Computed values

YScN2 (P4/mmm) by HSE06 hybrid DFT => computed direct gap Eg,dir 1.016 eV
SnSeS (P1) by PBE+D3(BJ) => computed direct gap Eg,dir 0.975 eV
HZO (HfZrO4) (I41/a), (110) face, d_slab = 3.6 Å by HSE06@PBE => computed direct gap Eg,dir 5.671 eV
monoclinic indium germanate, (110) face, d_slab = 10.5 Å by PBE0@PBE => computed direct gap Eg,dir 4.327 eV; vs lab value: bulk In2Ge2O7 (C2/m): band gap = 4.43 eV
boron nitride (BN) (P-6m2), two-dimensional (2D) nanosheet, 2 layers thick by GLLB-SC => computed direct gap Eg,dir 7.700 eV; vs lab value: BN (hexagonal (layered), P63/mmc): smallest direct gap = 6.42 eV (film, 300 K, photocurrent excitation spectroscopy)
RbCuTe (P4/nmm), (100) surface, 9.4 Å film by DFT (PBE) => computed direct gap Eg,dir 0.655 eV
Mg2PBr (R3m) by DFT (PBE) => computed direct gap Eg,dir 0.439 eV
indium monotelluride (InTe) (P-6m2) by r²SCAN+D3(BJ) => computed direct gap Eg,dir 0.744 eV; vs lab value: InTe (tetragonal TlSe-type, I4/mcm): band gap = 0.4 eV (77 K, scanning tunnelling spectroscopy)
hafnium disulfide (HfS2) (P63/mmc), two-dimensional (2D) nanosheet, 4 layers thick by MS2 => computed direct gap Eg,dir 1.144 eV
PtO2 (P63mc), sheet, 1 layer by vdW-DF-cx => computed direct gap Eg,dir 2.134 eV
PbCdTe2 (R3m) by PBE0@PBE => computed direct gap Eg,dir 1.438 eV
copper diphosphide (CuP2) (P21/c), (001) face, d_slab = 13.9 Å by GLLB-SC => computed direct gap Eg,dir 0.455 eV
2H-tungsten ditelluride, two-dimensional (2D) nanosheet, 3 layers thick by rVV10 => computed direct gap Eg,dir 1.043 eV
NaAlAsI (Fmmm), (110) face, d_slab = 14.7 Å by HSE06@PBE => computed direct gap Eg,dir 1.331 eV
chalcopyrite CuTlSe2, (110) face, d_slab = 8.3 Å by HSE06 hybrid DFT => computed direct gap Eg,dir 0.732 eV
zincblende cadmium oxide, (110) face, d_slab = 5.4 Å by PBE+D3 => computed direct gap Eg,dir 0.910 eV; vs lab value: bulk CdO (Fm-3m): smallest direct gap = 2.28 eV